[GGA-PBE] monoclinic RbPb2Cl5 [P21/c]: lattice constant a = 9.094 Å, lattice constant b = 8.351 Å, lattice constant c = 12.810 Å, cell angle β = 90.57 degrees
[DFT-LDA] monoclinic lithium zirconate [C2/c]: lattice constant a = 5.229 Å, lattice constant b = 8.936 Å, lattice constant c = 5.296 Å, cell angle β = 111.06 degrees [expt.: a = 5.427, b = 9.031, c = 5.423 Å (powder X-ray diffraction, on the paper's own axes)]
[AM05] Heusler Mn2VGa [Fm-3m]: lattice constant a = 5.728 Å [expt.: a = 5.905 Å (L21, 298 K)]
[revPBE+D3] MgS [F-43m]: lattice constant a = 5.600 Å [expt.: a = 5.62 Å (zincblende)]
[r²SCAN+rVV10] delta3-molybdenum mononitride: lattice constant a = 5.722 Å, lattice constant c = 5.633 Å [expt.: a = 5.725, c = 5.608 Å (hexagonal, superstructure cell with doubled axes)]
[GGA-PBE] orthorhombic molybdenum diiodide [Cmce] (remark: it relaxed far from the starting structure): lattice constant a = 17.476 Å, lattice constant b = 12.877 Å, lattice constant c = 12.868 Å [expt.: a = 15.803, b = 12.562, c = 12.562 Å (diffraction, on the paper's own axes)]
[rVV10] monoclinic Gd(NO3)(OH)2 [P21]: lattice constant a = 6.344 Å, lattice constant b = 3.754 Å, lattice constant c = 7.719 Å, cell angle β = 96.99 degrees
[optB88-vdW] rutile (titanium dioxide): lattice constant a = 4.622 Å, lattice constant c = 2.962 Å [expt.: a = 4.593 Å (rutile)]
[optB86b-vdW] β-silver iodide: lattice constant a = 4.615 Å, lattice constant c = 7.564 Å [expt.: a = 4.58, c = 7.49 Å (wurtzite, 93 K)]
[MS2] rhombohedral thallium bismuth telluride [R-3m]: lattice constant a = 4.505 Å, lattice constant c = 23.179 Å [expt.: a = 4.526, c = 23.12 Å (X-ray diffraction)]
[PBE0] cubic Laves phase SmRh2: lattice constant a = 7.531 Å [expt.: a = 7.539 Å (MgCu2 type)]
[rVV10] B20 MnSi [P213]: lattice constant a = 4.533 Å [expt.: a = 4.548 Å (B20 (FeSi type))]
[HSEsol] monoclinic Pb4(BO3)2(SO4) [P21/c]: lattice constant a = 6.918 Å, lattice constant b = 15.858 Å, lattice constant c = 9.469 Å, cell angle β = 109.25 degrees
[r²SCAN+D3] sulvanite copper niobium selenide [P-43m]: lattice constant a = 5.602 Å [expt.: a = 5.638 Å (X-ray diffraction)]
[GGA-PBEsol] wolframite-type magnesium molybdate [P2/c]: lattice constant a = 4.696 Å, lattice constant b = 5.689 Å, lattice constant c = 4.880 Å, cell angle β = 90.09 degrees
[vdW-DF3-opt2] orthorhombic antimony selenoiodide [Pnma]: lattice constant a = 8.696 Å, lattice constant b = 4.137 Å, lattice constant c = 10.486 Å [expt.: a = 8.698, b = 4.127, c = 10.412 Å (structure determination, on the paper's own axes)]
[GGA-PBE] orthorhombic Ba2SmInTe5 [Cmc21]: lattice constant a = 4.604 Å, lattice constant b = 20.659 Å, lattice constant c = 14.281 Å [expt.: a = 4.535, b = 20.151, c = 14.086 Å (153 K, diffraction, on the paper's own axes)]
[B3LYP] farringtonite Mg3(PO4)2 [P21/c]: lattice constant a = 5.094 Å, lattice constant b = 8.290 Å, lattice constant c = 8.898 Å, cell angle β = 120.11 degrees [expt.: a = 7.604, b = 8.239, c = 5.079 Å (farringtonite, Mg3(PO4)2-I, 298 K, P21/n setting, powder XRD, on the paper's own axes)]
[PBE0] monoclinic cobalt phosphorus trisulfide [C2/m]: lattice constant a = 5.929 Å, lattice constant b = 10.281 Å, lattice constant c = 7.483 Å, cell angle β = 106.01 degrees [expt.: a = 5.895, b = 10.19 Å (monoclinic layered, single crystal, 160 K, single-crystal neutron diffraction, on the paper's own axes)]
[LAK] spinel zinc thiochromite: lattice constant a = 10.134 Å [expt.: a = 9.92 Å (spinel)]
[GGA-PBEsol] delta-yttrium sulfide: lattice constant a = 10.098 Å, lattice constant b = 3.979 Å, lattice constant c = 17.410 Å
[GGA-PBE] rhombohedral YFe3 [R-3m]: lattice constant a = 5.087 Å, lattice constant c = 24.260 Å [expt.: a = 5.133, c = 24.6 Å (PuNi3 type)]
[r²SCAN] hexagonal Sc5Pb3 [P63/mcm]: lattice constant a = 8.509 Å, lattice constant c = 6.188 Å [expt.: a = 8.467, c = 6.158 Å (diffraction)]
[vdW-DF2] hexagonal VCo3 [P63/mmc]: lattice constant a = 5.081 Å, lattice constant c = 12.378 Å [expt.: a = 5.032, c = 12.27 Å (diffraction)]
[r²SCAN+D4] graphite (carbon) [P63/mmc]: lattice constant a = 2.453 Å, lattice constant c = 6.752 Å [expt.: a = 2.47, c = 6.724 Å (2H graphite, X-ray powder diffraction)]
[BEEF-vdW] La5Ge3 [P63/mcm]: lattice constant a = 9.056 Å, lattice constant c = 6.938 Å [expt.: a = 8.958, c = 6.795 Å (Mn5Si3 type, x-ray diffraction)]
[AM05] D022 VPt3: lattice constant a = 3.835 Å, lattice constant c = 7.778 Å [expt.: a = 3.846, c = 7.796 Å]
[rev-vdW-DF2] 3R-LaCuO2: lattice constant a = 3.841 Å, lattice constant c = 16.984 Å [expt.: a = 3.833, c = 17.092 Å (delafossite)]
[GGA-PBE] monoclinic NaCeP2Se6 [P21/c]: lattice constant a = 12.527 Å, lattice constant b = 7.823 Å, lattice constant c = 11.808 Å, cell angle β = 112.89 degrees
[GGA-PBEsol] L12 LuPt3: lattice constant a = 4.024 Å [expt.: a = 4.027 Å (X-ray powder diffraction)]
[BLYP] Ca3Al2Si3O12 [Ia-3d]: lattice constant a = 12.045 Å [expt.: a = 11.84 Å (103 K, diffraction)]
[r²SCANh] Sr2SnS3F2 [Pnma]: lattice constant a = 5.961 Å, lattice constant b = 18.863 Å, lattice constant c = 5.971 Å [expt.: a = 5.936, b = 18.842, c = 5.949 Å (diffraction, on the paper's own axes)]